DFT results

[PBEsol] LaBrCl₂ (Pm), ε = +3% along [100], all other strain components zero: calculated electronic band gap = 3.63 eV
[PBE] TaTiN₂ (tantalum titanium nitride) (P6̄), biaxially strained by -1.5% in the (0001) plane: calculated electronic band gap = 0.00 eV
[PBE] RuAl (P-6m2), on the lattice of CoAl: calculated electronic band gap = 0.00 eV; vs measured: unstrained RuAl (Pm-3m): band gap = 0 eV (metallic, no gap)
[PBEsol+D3(BJ)] AlB₃N₄ (P4̄3m): calculated electronic band gap = 3.43 eV
[r2SCAN+rVV10] ZrTiN2I2 (Pmm2): calculated electronic band gap = 0.77 eV
[LDA] HfZr3O8 (Amm2), at 15 GPa: calculated electronic band gap = 3.98 eV
[PBEsol] α-BiFeO₃, at 7.5 GPa: calculated electronic band gap = 0.89 eV
[PBE] NaSr3BiO6 (R-3c), +2.4% uniaxial strain along [1-100]: calculated electronic band gap = 1.70 eV
[GW (G0W0@PBE)] WMoSe4 (P-6m2), -1.2% biaxial strain in the (0001) plane (remark: doubtful): calculated electronic band gap = 1.12 eV; vs measured: Mo0.5W0.5Se2 (monolayer, P63/mmc): optical gap = 1.57 eV (monolayer, 300 K, photoluminescence)
[PBEsol] AgY2Ge2 (P4/mbm), +2% biaxial strain in the (100) plane, other dimensions held: calculated electronic band gap = 0.00 eV
[PBE] alpha-Ge₃N₄, under uniaxial strain of +1% in the [0001] direction: calculated electronic band gap = 1.98 eV
[PBEsol] MnSnTi₂O₆ (manganese tin titanium oxide) (R3), in the MnCoTi₂O₆ lattice: calculated electronic band gap = 0.64 eV
[RPBE] Bi2FeAlO6 (R3) (remark: not the ground state): calculated electronic band gap = 1.09 eV
[GW (G0W0@PBE)] SnSi₃C₄ (P4̄3m), biaxially strained by +0.5% in the (111) plane: calculated electronic band gap = 2.43 eV
[HSE06@PBE] RbYHf₂O₆ (rubidium yttrium hafnium oxide) (P4/mmm), in the KYHf₂O₆ lattice: calculated electronic band gap = 4.85 eV
[PBEsol+D3(BJ)] Na2SrSiS4 (I-42m): calculated electronic band gap = 2.92 eV; vs measured: Na2SrSiS4 (trigonal): band gap = 3.87 eV
[r2SCAN] Pb₅SnS₄Se₂ (P1), biaxially strained by +1% in the (001) plane (remark: doubtful: the k-mesh, or the interpolation on it, may be too coarse): calculated electronic band gap = 0.36 eV
[GW (G0W0@PBE)] cubic CsGeI₃, in the RbGeI₃ lattice: calculated electronic band gap = 0.73 eV; vs measured: CsGeI3 (phase not stated): band gap = 1.6 eV (298 K, direct, p-type, approximate)
[HSE03] InAs (indium arsenide): calculated electronic band gap = 0.00 eV; vs measured: band gap = 0.35 eV (298 K)
[HSE06] AlBNP (Pmm2): calculated electronic band gap = 0.75 eV
[GW (G0W0@PBE)] LiBe₂BO₃F₂ (R32): calculated electronic band gap = 9.29 eV
[PBE0@PBE] BiSeCl (Pnma), at 4.5 GPa: calculated electronic band gap = 2.27 eV
[WC] B1 SrO: calculated electronic band gap = 3.22 eV; vs measured: band gap = 5.9 eV (rock-salt)
[r2SCAN] Mg3Zn3As4 (P-42m), on the lattice of Cd3Zn3As4: calculated electronic band gap = 0.35 eV
[GW (G0W0@PBE)] HfTi₃O₈ (hafnium titanium oxide) (P4̄m2), biaxially strained by +1% in the (100) plane: calculated electronic band gap = 3.73 eV
[PBEsol] BaPbS₂ (barium lead sulfide) (R3̄m), under uniaxial strain of -1% in the [112̄0] direction: calculated electronic band gap = 1.71 eV
[PW91] Ba2ZrSnO6 (P4/mmm), at 10 GPa: calculated electronic band gap = 2.60 eV; vs measured: BaZr0.5Sn0.5O3 (alloy, Pm-3m) at ambient pressure: band gap = 4.2 eV (UV-vis diffuse reflectance at room temperature)
[PBEsol] ScZrMo4 (F-43m), at 10 GPa: calculated electronic band gap = 0.00 eV
[r2SCAN] ZrWTi₂C₄ (zirconium tungsten titanium carbide) (R3̄m), biaxially strained by +1.5% in the (0001) plane: calculated electronic band gap = 0.00 eV
[HSE06@PBE] GaBP₂ (R3m): calculated electronic band gap = 1.17 eV
[HSE06@PBE] Mg4TeO7 (F-43m), -3.6% biaxial strain in the (001) plane, other dimensions held: calculated electronic band gap = 2.88 eV
[PBE] intermetallic PtAu₃Bi₂Sn₂ (P3m1): calculated electronic band gap = 0.00 eV